Calculated properties

We ran r2SCAN on TaRh2Al3 (P4mm) (remark: doubtful: the average over energy may be far from the value at the Fermi level itself, and can even change the other way) and found that its density of states within about 0.2 eV of the Fermi level is 0.449 states/eV per atom.

We ran HSE12s on YAgCu (I4mm) and found that its density of states within about 0.2 eV of the Fermi level is 0.357 states/eV per atom and its mean Fermi velocity is 6.239 10⁵ m/s.

We ran r2SCAN on Ir2Au (I4/mmm) (on the lattice of Ir2Pt) and found that its resistivity times mean free path, ρλ (in the basal plane) is 6.417 10⁻¹⁶ Ω m² and its resistivity times mean free path, ρλ (along c) is 6.651 10⁻¹⁶ Ω m².

We ran rev-vdW-DF2 on rhombohedral boron nitride (at 4.5 GPa) and found that its volume is 8.1 Å³ per atom. When BN (F-43m) at ambient pressure is measured, the volume is 5.91 Å³/atom (diffraction).

When NbPtCuAl (F4̄3m, #216) is calculated with r2SCAN, the formation energy is -0.48 eV per atom.

When Mg4Si3GeN8 (P1) (+2.4% uniaxial strain along [010], other dimensions held) is calculated with r2SCAN, the mean distance to the nearest neighbour is 1.841 Å, the shortest distance from Si to its first shell of neighbours is 1.742 Å and the longest distance from Si to its first shell of neighbours is 1.786 Å.

When CrAu₂ (Fmmm, #69) is calculated with LDA, the calculated band gap is 0.00 eV.

When BiSeBr (P63mc) (+1.5% biaxial strain in the (0001) plane) is calculated with HSE06+D3, the calculated band gap is 1.91 eV. Experimentally, unstrained BiSeBr (Pnma) has an optical gap of 1.54 eV (light polarised E perpendicular to c).